Calculated properties

| Crystal | Symmetry | System | Functional | Remark | V/N [Å^3/atom] | experiment |
|---|---|---|---|---|---|---|
| Na2MoO3 | C2/m, no. 12 | - | GGA-PBEsol | - | 11.1 | - |
| PbBr2 | Cmce, no. 64 | - | LDA | doubtful: a label or description may not fit the structure that was computed | 33.0 | PbBr2 (Pnma): volume 30.34 Å³/atom (diffraction) |
| CsNaPdI2Br4 | I-4m2, no. 119 | pressure: 6 GPa | r²SCAN | - | 28.2 | - |
| Sn3Si5 | P-43m | - | PET-OMat-S (machine-learned potential) | - | 25.8 | - |
| RuMnO4 | Pmmm, no. 47 | - | SevenNet-l3i5 (machine-learned potential) | - | 10.4 | - |
| K2Zn3P2Br2 | Ima2, no. 46 | - | PET-MAD-S 1.6 (machine-learned potential) | - | 27.0 | - |
| Pb2ZrNbO6 | P4/mmm, no. 123 | +2.4% [100] uniaxial strain | GGA-PBEsol | - | 13.8 | - |
| SrCaHf2O6 | P4mm, no. 99 | - | r²SCAN | - | 13.8 | - |
| ordered InTe0.5Se0.5 | R3m, no. 160 | - | PBE+D3(BJ) | - | 32.1 | - |
| CrTaO4 | I41md, no. 109 | +2% (001) biaxial strain | GGA-PBEsol | - | 11.0 | - |
| GeS2 | Pa-3, no. 205 | - | optB88-vdW | - | 19.0 | GeS2 (I-42d): volume 22.88 Å³/atom (diffraction) |
| RuNiSi2 | P4/mmm, no. 123 | - | GGA-PBEsol | - | 11.7 | - |
| Si2GeO6 | C222, no. 21 | -0.8% (001) biaxial strain | SevenNet-0 (machine-learned potential) | - | 14.8 | - |
| PdFe5 | P-6m2 | - | SevenNet-l3i5 (machine-learned potential) | - | 11.8 | - |
| Be5Fe2Al4 | C2/m, no. 12 | - | rSCAN | - | 11.1 | - |
| Hg6SSe5 | P3m1, no. 156 | - | PET-MAD-S 1.6 (machine-learned potential) | - | 29.2 | - |
| CdHgSSe | Pmm2 | - | r²SCAN | - | 27.4 | - |
| ordered Sb2Te0.75Se2.25 | Pm, no. 6 | - | PBE+D3(BJ) | - | 27.7 | - |
| diamond cubic Si | Fd-3m | - | GGA-PBEsol | - | 20.1 | volume 20.02 Å³/atom (diffraction) |
| ordered GeS0.25Te0.75 | Pm, no. 6 | +1.5% (001) biaxial strain | rev-vdW-DF2 | - | 27.2 | - |
| AlBP2 | Amm2, no. 38 | - | PBE+D3(BJ) | - | 18.1 | - |
| PbBiFeTiO6 | Imm2 | +3% biaxial strain in the (001) plane | GGA-PBEsol | - | 13.2 | - |
| CSi4 | C2/m | - | GGA-PBE | - | 14.5 | - |
| LiHfZr2 | Pmm2, no. 25 | +0.75% [001] uniaxial strain | GGA-PBEsol | - | 21.0 | - |